First-principles data

At the MACE-MPA-0 (machine-learned potential) level, Ta3Al5 [Pmmm] (+2.4% biaxial strain in the (010) plane) shows an energy relative to the unstrained cell of 11.33 meV/atom and a mean in-plane stress, positive in tension of 4.417 GPa. At the DFT (LDA) level, rhombohedral IrNi3 [R-3m] shows a density of states within about 0.2 eV of the Fermi level of 1.915 states/eV per atom, a mean Fermi velocity of 2.216 10⁵ m/s, a spin polarisation near the Fermi level of -38.31 % and a largest spin moment on one atom of 0.610 μB. According to r2SCAN+D3(BJ), trigonal GeHg2O5Sn [P3m1] (at a pressure of 1.5 GPa) has a change in volume of -3.361 %. According to PBE+D3(BJ), orthorhombic AlB7N8 [Cmm2] (under uniaxial strain of -3% in the [001] direction) has a hole mass (harmonic mean over directions) of 2.518 m_e, an energy relative to the unstrained cell of 18.79 meV/atom and a uniaxial stress, positive in tension of -21.17 GPa. According to DFT (PBEsol), cubic Cd3Ta [Pm-3m] (-0.5% isotropic strain within the (001) plane) has a density of states within about 0.2 eV of the Fermi level of 0.349 states/eV per atom, a mean Fermi velocity of 5.493 10⁵ m/s, an energy relative to the unstrained cell of 0.589 meV/atom and a mean in-plane stress, positive in tension of -0.897 GPa. Measurements on unstrained ZrN (Fm-3m) find a volume of 11.99 Å³/atom (diffraction). At the DFT (r2SCAN) level, ZrN [P63/mmc] (+1.5% biaxial strain in the (0001) plane) shows a volume of 12.4 Å³/atom. In the lab, unstrained Se (P3121) shows a volume of 27.26 Å³/atom (diffraction). At the PBE+D3(BJ) level, trigonal Se [P3221] (under uniaxial strain of -1.6% in the [11-20] direction) shows a volume of 24.0 Å³/atom. According to DFT (PBEsol), TiGeO4 [Cmmm] (at 5 GPa) has a lattice constant a of 6.348 Å, a lattice constant b of 6.375 Å, a lattice constant c of 2.882 Å, a density of 5.253 g/cm³, a mean distance to the nearest neighbour of 1.899 Å and a shortest distance from O to its first shell of neighbours of 1.889 Å. Measurements on GaMnPt (P63/mmc) find a = 4.328, c = 5.576 Å (diffraction). At the DFT (LDA) level, hexagonal GaMnPt [P63/mmc] shows a lattice constant a of 4.260 Å, a lattice constant c of 5.252 Å, a density of 12.87 g/cm³, a mean distance to the nearest neighbour of 2.515 Å, a shortest distance from Mn to its first shell of neighbours of 2.626 Å and a longest distance from Mn to its first shell of neighbours of 2.788 Å. At the LAK level, a sheet of S3Se3TiZr2 shows a calculated smallest direct gap of 1.170 eV. At the DFT (LDA) level, trigonal ReS3SeW [P3m1] shows a density of states within about 0.2 eV of the Fermi level of 0.534 states/eV per atom, a spin polarisation near the Fermi level of 6.09 % and a largest spin moment on one atom of 0.317 μB. At the DFT (PBE) level, cubic C6Cr21Ga2 [Fm-3m] shows a largest spin moment on one atom of 0.810 μB. As measured, InP (zinc blende (B3), F-43m) has a highest zone-centre phonon of 306.9 cm⁻¹ (confocal micro-Raman). At the DFT (PBE) level, WZ InP (remark: without LO-TO splitting) shows a top optical phonon of 314 cm-1. At the revPBE level, trigonal Cd2MgO3 [P-3m1] (-2% isotropic strain within the (0001) plane) shows a calculated smallest direct gap of 0.645 eV. At the rSCAN level, pyrite-type MgTe2 (-0.75% isotropic strain within the (111) plane) shows a calculated smallest direct gap of 1.312 eV. According to DFT (PBEsol), orthorhombic NbO4W [Cmmm] has a lowest optical phonon at the zone centre (negative if imaginary) of 144.9 cm⁻¹.